Compound	Space group	Case	measured	Functional	Computed band gap [eV]
YPaO4	P4/mmm	-	-	HSE	4.08
double perovskite Sr2CaTeO6	-	start: r²SCAN	band gap = 3.75 eV (monoclinic double perovskite, ceramic, UV-vis diffuse reflectance)	GW (G0W0 from r²SCAN)	6.25
BaNiO3-type barium zirconium selenide	-	-	-	GGA-PBE	0.00
KCu2NbSe4	Ama2	-	-	HSE	2.22
Tl3(CO3)Cl	P6_3/mmc	-	-	r²SCAN+rVV10	1.95
cesium tungstate	Fddd	-	-	r²SCAN+rVV10	5.04
RbTlF4	P2_1/c	-	-	HSE	4.51
silver tetrachloroaurate	P2_1/c	-	-	HSE	1.51
Y4P3	R-3m	-	-	r²SCAN+rVV10	0.00
KN(NH2)	C2/m	start: HSE06	-	GW (G0W0 from HSE06)	6.02
K2NaGaH6	Fm-3m	-	-	HSE	2.01
Ba(OH)2·H2O	Cm	-	-	r²SCAN+rVV10	4.96
La4C	P31m	-	-	r²SCAN	0.00
arsenic(III) oxide	I-43d	-	As2O3 (phase not stated): band gap = 4.0 eV (approximate value)	HSE06+D3	4.63
SrNi5	P-3	-	-	r²SCAN	0.00
BaHf(BO3)2	R-3	start: r²SCAN	-	GW (G0W0 from r²SCAN)	7.70